orthorhombic NaLiC₂(100) surface (space group No. 44), 8.1 Å film by HSE06@PBE => calculated bandgap 4.8 eV
β-CsPbI₃ by revPBE+D3(BJ) => E_form -1.5 eV per atom [measured: CsPbI3 (Pnma): formation enthalpy -538.9 kJ/mol (solution calorimetry in DMSO)]
tetragonal BaRu₂P₂(101) surface (space group No. 139), 11.4 Å film by PBEsol => electron work function 4.3 eV
monoclinic Y₂GeSiO₇ (space group No. 8), nitrogen incorporated on the oxygen sublattice (site 5 of 5), 1 in 21 by LDA => total spin moment per cell 1 μ_B, maximum spin magnetic moment on a single atom 0.861 μ_B
tetragonal CuTi₂S₄ (space group No. 141), zirconium incorporated on the titanium sublattice, 1 in 8 by PBEsol => a-axis lattice constant 7.020 Å, cell length c 9.935 Å, average bond length at the dopant site (6 nearest neighbors) 2.535 Å, relative change in mean atomic volume 1.687 %
monoclinic In₂GaAs₃ (space group No. 8), neutral vacant indium site (site 3 of 4), 36-atom cell, from the pure elements by MACE-MPA-0 (machine-learned potential) => formation energy 2.0 eV
cubic TiH (space group No. 225) by PBEsol => N(E) within ~0.4 eV of EF 0.862 states/eV per atom
CoNiSi4 (space group C2/m), (001) surface, 19.2 Å film by WC => electron work function 4.9 eV
HfZr2SnS8 (space group Cm), sheet, 1 layer by r2SCAN+D3(BJ) => average nearest-neighbor distance ⟨dNN⟩ 2.542 Å, geometric thickness (center to center of the outermost atoms) 3.095 Å, a-axis lattice constant 3.655 Å, b-axis lattice constant 12.72 Å
orthorhombic GeS, 2D form, 3 layers by LDA+SOC => electron affinity 3.8 eV [measured: GeS (Pnma): electron affinity 4.11 eV (photoemission ionisation energy minus band gap)]
orthorhombic BeZn₂S₂Se(010) surface (space group No. 44), 11.1 Å film by PBE0@PBE => electron affinity 2.5 eV
rhombohedral ScGaO₃ (space group No. 148) by HSE03 => calculated bandgap 5.7 eV
rhombohedral SnGeSTe (space group No. 160) by PET-MAD-S 1.6 (machine-learned potential) (remark: doubtful: it relaxed to a cell whose proportions differ from the given one's by over 8%; without LO-TO splitting) => highest phonon wavenumber at q = 0 (without LO–TO splitting) 222 1/cm
rhombohedral Li₂TaNbO₆ (space group No. 146) by PBEsol => bulk modulus 121 GPa
trigonal SnSi₂CGe₂ (space group No. 156) by PBEsol => arithmetic mean of the Voigt and Reuss shear moduli 56.95 GPa, Hill-averaged Young's modulus 141.1 GPa, elastic stiffness constant C11 171.9 GPa, elastic stiffness constant C12 52.71 GPa, elastic stiffness constant C13 39.89 GPa, elastic stiffness constant C33 202.9 GPa
bct C(101) surface (space group No. 139), 8.6 Å film, hydrogen-capped by LDA => valence band maximum below the vacuum level 3.3 eV
tetragonal LiMnAs (space group No. 129), copper incorporated on the lithium sublattice, 1 in 8 by PBEsol => a-axis lattice constant 4.049 Å, cell length c 5.975 Å, average bond length at the dopant site (10 nearest neighbors) 2.741 Å, relative change in mean atomic volume -1.703 %
NiAs-type SnCu(101̄0) surface, 3.6 Å film by PET-OMat-S (machine-learned potential) => E_surf 0.6 J/m^2
epsilon-MoO₃, 2D form, 2 layers by r2SCAN+rVV10 => electron affinity 6.9 eV [measured: MoO3 (Pnma): electron affinity 6.4 eV]
orthorhombic Al₂Ga₂P₃As (space group No. 38) by PBEsol => vt (polycrystal) 3.617 km s⁻¹, Debye characteristic temperature from elastic data 434.6 K
tetragonal NaAlSi(100) surface (space group No. 129), 10.2 Å film by RPBE+D3 => N(E) within ~0.2 eV of EF 0.157 states/eV per atom
L12 Pd₃Au by EAM (force field) => bulk modulus 182 GPa
MnCo3B4 (space group Pm) by PBEsol => atomic volume 8 Å³/atom
CoNi2Cu3 (space group Pmmm) by MACE-MPA-0 (machine-learned potential) => atomic volume 11 Å³/atom
trigonal Ru₄Ir (space group No. 164) by PBE => N(E) within ~0.4 eV of EF 0.878 states/eV per atom
orthorhombic Ni₂Si(010) surface (space group No. 62), 7.4 Å film by PBE (remark: doubtful: it includes the strain energy of another functional's geometry) => E_surf 2.0 J/m^2
KCO2 (space group Pbam), (010) surface, 5.5 Å film by MACE-MPA-0 (machine-learned potential) => E_surf 1.3 J/m^2
tetragonal HfZrSi₂O₈ (space group No. 119), neutral vacant silicon site (site 1 of 2), 36-atom cell, from the pure elements by PBEsol (remark: doubtful: it includes the strain energy of another functional's geometry) => formation energy 14.8 eV
orthorhombic Zn₂SSe(010) surface (space group No. 26), 13.7 Å film by LDA => electron affinity 4.1 eV
orthorhombic HfTi₃N₂ (space group No. 38), arsenic incorporated on the nitrogen sublattice (next to 1 Hf and 5 Ti), 1 in 8 by r²SCAN => N(E) within ~0.4 eV of EF 0.476 states/eV per atom
thenardite (Na2SO4) (space group Fddd), (001) surface, 12.5 Å film by PBE => average nearest-neighbor distance ⟨dNN⟩ 1.747 Å, slab thickness between the outermost nuclei 11.11 Å, shortest interatomic distance 1.496 Å
rhombohedral In(0001) surface (space group No. 166), 14.2 Å film by PBE => N(E) within ~0.2 eV of EF 0.498 states/eV per atom